DFT results

YbPt5 (Cm, No. 8), (001) biaxial strain, ε = +2% by HSE06 → computed energy band gap 0.00 eV
La4Cu4O4SSe3 (P4mm, No. 99), ε_[110] = +1.6%, uniaxial by PBEsol → electron effective mass 0.54 m_0
InTe2 (C2/m) by LDA → density of states within about 0.2 eV of the Fermi energy 0.356 states/eV per atom
Co8NiPt (P3m1, No. 156) by PET-OMat-S (machine-learned potential) → Voigt–Reuss–Hill shear modulus 95.22 GPa, VRH-averaged elastic modulus E 242.0 GPa, elastic stiffness c11 325.8 GPa, elastic stiffness c12 123.2 GPa, elastic stiffness c13 89.08 GPa, elastic stiffness c33 331.1 GPa
L12 Cu3Ag (Pm-3m, No. 221) by PET-OMat-S (machine-learned potential) (remark: without LO-TO splitting) → top zone-centre optical mode 215 1/cm
ScSb3Se4Te2 (Cm), -1% uniaxial strain along [010] by r2SCAN+D3(BJ) → directionally averaged hole effective mass (harmonic mean) 0.504 m_0, ΔE vs. the undeformed cell 0.654 meV/atom, σ_uniaxial (tensile > 0) -0.710 GPa
TlNiAlF6 (P312, No. 149) by r2SCAN → atomic volume 15.3 Å3/atom
CrRu3 (Pm-3m, No. 221), ε_[001] = +1.6%, uniaxial by BEEF-vdW → density of states within about 0.2 eV of the Fermi energy 1.163 states/eV per atom, average vF 4.129 10⁵ m/s, ΔE vs. the undeformed cell 2.790 meV/atom, σ_uniaxial (tensile > 0) 3.933 GPa
Ba2ZnO3 (Immm, No. 71), ε_[100] = +1%, uniaxial by DSH → computed smallest direct gap 3.199 eV
AgNCO (P2_1/m, No. 11), at p = 1.5 GPa by r2SCAN+D3(BJ) → length of lattice vector a 3.211 angstrom, lattice parameter b 6.017 angstrom, cell parameter along the c axis 5.552 angstrom, density ρ 4.652 g/cm^3, avg. NN distance rNN 1.426 angstrom, minimum distance from C to its nearest neighbors 1.195 angstrom [expt.: AgNCO (P21/m): a = 5.474, b = 6.378, c = 3.417 Å (neutron powder diffraction, on the paper's own axes); AgNCO (P21/m) at ambient pressure: density = 4 g/cm³ (cyanate)]
TiMn2 (Fd-3m, No. 227), tetrahedral spin order by PBEsol (remark: doubtful) → density of states within about 0.2 eV of the Fermi energy 1.610 states/eV per atom
Tl3VO4 (Imm2, No. 44) by LDA (remark: doubtful: it includes the strain energy of another functional's geometry) → formation energy per atom -1.67 eV atom⁻¹
SnPt3Te8 (P-3m1) by HSE06+D3(BJ) → computed energy band gap 0.00 eV
TeAsI (C2/m) by vdW-DF → directionally averaged hole effective mass (harmonic mean) 0.983 m_0, energy per atom referenced to the P3m1 structure 8.37 meV/atom
Y2Al3 (Cmcm) by r2SCAN → density of states within about 0.2 eV of the Fermi energy 0.724 states/eV per atom, Voigt–Reuss–Hill shear modulus 53.32 GPa, VRH-averaged elastic modulus E 127.9 GPa, Hill-averaged Poisson ratio 0.199, longitudinal sound speed in the polycrystalline material 6.072 km/s, shear sound speed (polycrystalline) 3.722 km/s
Ba3NiNb2O9 (P-3m1, No. 164), ε_[11-20] = -2.25%, uniaxial by LC-ωPBE → max. atomic spin moment ms 1.741 μB [expt.: unstrained Ba3NiNb2O9 (P-3m1): ordered moment = 1.81 μB (for Ni, 2 K, neutron powder diffraction)]